Within DFT-PBEsol, a (11-20)-oriented surface of CrNiTe2 (P-3m1) (8.0-Å-thick slab) is found to have a net magnetic moment of 0.7 μB/atom. Within GLLB-SC, a two-dimensional (2D) nanosheet of 2H-molybdenum ditelluride (2-layer-thick film) is found to have a mean electron effective mass of 0.54 m_e. Within DFT-PBEsol, TaMo2 (Cmcm) is found to have a density of states within about 0.2 eV of the Fermi level of 0.452 states/eV per atom, a shear modulus (Hill average) of 113.6 GPa and a Young's modulus (Hill average) of 297.4 GPa. Within r2SCAN+rVV10, a (11-20)-oriented surface of Ga2NAs (P3m1) (5.4-Å-thick slab) is found to have a calculated band gap of 0.8 eV. An iron substitutional on aluminum (Fe(Al)) (site 3 of 6) in Al3N2P (P3m1) (site fraction 1/18) was studied in DFT-PBE, where its substitution energy equals 2.3 eV. A neutral N vacancy (site 1 of 2) in BN (P-6m2) (36-atom cell) was studied in rev-vdW-DF2, where its calculated widest gap near the Fermi level equals 2.402 eV and its calculated gap between filled and empty levels equals 0.000 eV. Experiment gives undoped BN (P-6m2) an optical gap of 6.04 eV (deep-UV cryogenic micro-photoluminescence of the exciton). A chlorine substitutional on tellurium (Cl(Te)) (site 2 of 4) in a sheet of ordered W0.5Mo0.5Te2 (site fraction 1/24) was studied in DFT-PBE, where its density of states within about 0.4 eV of the Fermi level equals 0.274 states/eV per atom. Within DFT-PBE, a (100)-oriented surface of Ga5PAs2Sb2 (Imm2) (8.3-Å-thick slab) is found to have a mean distance to the nearest neighbour of 2.476 Å, a distance between the film's outermost nuclei of 7.183 Å and a shortest distance between two atoms of 2.355 Å.